| formula | symmetry | case | method | remark | result | experimental value |
|---|---|---|---|---|---|---|
| Sr2FeCuO4 | C2/m | at 4.5 GPa | HSE06 | - | atomic volume 14.3 Å³ per atom | - |
| As4Ca2In2Sr | P-1 | P-1 ordering | HSE06 | doubtful: it includes the strain energy of another functional's geometry | energy relative to the C2/m ordering 15.12 meV/atom | - |
| Cs2Cu2Te4Zr | C2 | - | SG4 | doubtful: it includes the strain energy of another functional's geometry | formation energy from the elements -0.58 eV/atom | - |
| Se3TeTiZr | Cm | - | r²SCAN+rVV10 | - | atomic volume 25.4 Å³ per atom | - |
| Hg3In2Mg3TlY3 | Imm2 | [010], [001] shear strain component = +2.25% | r²SCAN | - | average nearest-neighbor distance 3.080 Å; shortest center-to-vertex distance in the Mg coordination polyhedron 3.035 Å; maximum first-shell bond length around magnesium 3.235 Å | - |
| 2H-AsGa | - | +3% (11-20) biaxial strain | PET-OMAD-S (machine-learned potential) | - | atomic volume 23.7 Å³ per atom | unstrained AsGa (F-43m): volume 22.59 Å³/atom (diffraction) |
| MoCo3Si5 | I-4m2 | - | AM05 | - | atomic volume 13.1 Å³ per atom | - |
| C20H20F6O4PS12 | P-1 | external pressure of 1.5 GPa | rVV10 | - | lowest zone-center optical phonon frequency (negative if imaginary) 39.13 cm⁻¹ | - |
| HfN2Ti | R-3m | - | PBEsol | - | atomic volume 10.4 Å³ per atom | - |
| Rh2ScTe2Yb | P-4m2 | +0.5% (001) biaxial strain | r²SCAN-L | - | density of states within about 0.2 eV of the Fermi energy 0.580 states/eV per atom; strain energy per atom 0.463 meV/atom; average in-plane stress (σ_xx + σ_yy)/2 (tensile > 0) 0.819 GPa | - |
| O8Sr2W3 | C2/m | -1.2% (010) biaxial strain | HSE06 | - | density of states within about 0.4 eV of the Fermi energy 0.064 states/eV per atom | - |
| MoNb4Re | Cmmm | external pressure of 4.5 GPa | r²SCAN | - | atomic volume 16.6 Å³ per atom | - |
| Co4FeNi8 | C2/m | external pressure of 6 GPa | HSE12 | - | net spin moment 1.31 Bohr magnetons per atom | - |
| Mo2Re2S5Te3 | P3m1 | - | r²SCAN+D3(BJ) | - | density of states within about 0.4 eV of the Fermi energy 0.411 states/eV per atom | - |
| C12H16NiO2S8 | P-1 | external pressure of 4 GPa | OFR2 | - | theoretical band gap E_g 0.47 eV | - |
| TiNbPd4 | C2/m | on the lattice of TiVPd4 | PBEsol | - | Θ_D (elastic) 384.9 K | - |